Calculated properties

Ir4NbV3 (space group I4/mmm, #139); SevenNet-0 (machine-learned potential) (remark: without LO-TO splitting); highest-frequency Γ mode without LO–TO splitting: 180 cm^-1
Fr2AgAsCl6 (space group Fm-3m, #225), biaxially strained by +1.2% in the (001) plane; DFT (r2SCAN) (remark: without LO-TO splitting); highest-frequency Γ mode without LO–TO splitting: 255 cm^-1
Ti4NbCu3 (space group P4/mmm, #123); DFT (r2SCAN) (remark: doubtful; without LO-TO splitting); highest-frequency Γ mode without LO–TO splitting: 280 cm^-1
TeO3 (space group R-3c), +3% uniaxial strain along [0001], other dimensions held; DFT (PBEsol) (remark: without LO-TO splitting); highest-frequency Γ mode without LO–TO splitting: 759 cm^-1
Ba2CuO2Cl (space group R-3m, #166); DFT (PBEsol) (remark: without LO-TO splitting); highest-frequency Γ mode without LO–TO splitting: 645 cm^-1
Ga2SeS (space group R3m, #160), -0.5% uniaxial strain parallel to [1-100]; rVV10 (remark: without LO-TO splitting); highest-frequency Γ mode without LO–TO splitting: 325 cm^-1 [expt.: unstrained GaSe0.5S0.5 (alloy, layered hexagonal, P63/mmc): highest zone-centre phonon 340 cm⁻¹ (Raman spectroscopy)]
B3N2P (space group I-4m2), at 9 GPa; DFT (r2SCAN) (remark: without LO-TO splitting); highest-frequency Γ mode without LO–TO splitting: 1080 cm^-1
Ti2SSe3 (space group P-3m1); rVV10 (remark: without LO-TO splitting); highest-frequency Γ mode without LO–TO splitting: 337 cm^-1